[MACE-MPA-0 (machine-learned potential)] CsCl-type LiAg (Pm-3m): volume = 16.1 Å³ per atom; vs expt.: volume = 15.90 Å³/atom (diffraction)
[LDA] PbHfSr₂O₆ (C2/m) (remark: doubtful): hole mass (harmonic mean over directions) = 2.321 m_e
[rev-vdW-DF2] PbSiSe₃ (R3m), +0.8% (0001) biaxial strain: volume = 25.1 Å³ per atom
[PBE+U] Li3V2CrO6 (C2/m): volume = 9.3 Å³ per atom
[LDA] Hg2Ga2Se3Te (P3m1): formation energy = -0.21 eV per atom
[HSE06@PBE] SiH (P-3m1), -2% (0001) biaxial strain: calculated band gap = 2.66 eV
[MACE-MPA-0 (machine-learned potential)] Ge₃SSe₂ (P-3m1): bulk modulus = 64 GPa
[MEAM (force field)] 15R-SiC: volume = 10.4 Å³ per atom; vs expt.: SiC (P3m1): volume = 10.34 Å³/atom (diffraction)
[MACE-MPA-0 (machine-learned potential)] Ti₂FeLaO₆ (I-42m): lowest optical phonon at the zone centre (negative if imaginary) = -152.8 cm⁻¹
[GFN1-xTB (tight binding)] WMoS4 (Pm), +0.5% biaxial strain in the (001) plane: hole mass (harmonic mean over directions) = 0.745 m_e, energy relative to the unstrained cell = 0.577 meV/atom, mean in-plane stress, positive in tension = 1.056 GPa
[LDA] InS (P-6m2): calculated band gap = 0.60 eV; vs expt.: InS (orthorhombic, Pnnm): band gap = 2.11 eV (single crystal, 10 K, optical absorption)
[LDA+U] Cd₂EuSb₂ (P-3m1), P = 6 GPa: largest spin moment on one atom = 6.753 μB
[PBEsol] Nb₅Ta₅Ge₆ (Cm): volume = 16.4 Å³ per atom
[r2SCAN] SnCu (P6₃/mmc), in the AuSn lattice: lowest optical phonon at the zone centre (negative if imaginary) = 45.81 cm⁻¹
[LDA] InAl3Sb4 (P-4m2): elastic constant C33 = 77.97 GPa, elastic constant C44 = 35.39 GPa
[PBE] Rb₂TeI₆ (Fm-3m): mean electronic relative permittivity = 5.004, long-wavelength refractive index (mean over directions) = 2.237, birefringence (extraordinary less ordinary index) = 0.000